DFT results

WTiO4 (space group Cmmm), +3% isotropic strain within the (010) plane | PBE+rVV10L | calculated energy band gap 0.00 eV
ordered Sc0.5In0.5N (space group Pna2_1) | DFT (PBE) | average electron effective mass 0.50 m₀
osmium (space group P6_3/mmc) | PET-OMAD-S (machine-learned potential) (remark: without LO-TO splitting) | ω_max(Γ) 225 cm⁻¹
LaRu2Cd2B (space group P4/mmm) | DFT (PBEsol) | frequency of the lowest Γ-point optical mode (negative values denote imaginary frequencies) 61.61 cm⁻¹
baddeleyite-type NbNO | HSE06@PBE | calculated minimum vertical band gap 3.201 eV [observed: NbNO (P21/c): band gap 2.1 eV (film)]
CuAgCl2 (space group P-4m2), at 3 GPa | LDA (VWN) | calculated energy band gap 0.28 eV
scandium orthoniobate (space group Cmmm), at the lattice parameters of YNbO4 | r2SCAN meta-GGA | mean NN distance 2.055 Å | Sc-site bond length averaged over the 6 nearest neighbours 2.203 Å
Si2GeSn (space group P3m1), -1.5% biaxial strain in the (0001) plane | PET-OMAD-S (machine-learned potential) | strain energy 4.761 meV atom⁻¹ | half-trace of the in-plane stress tensor (compression negative) -2.216 GPa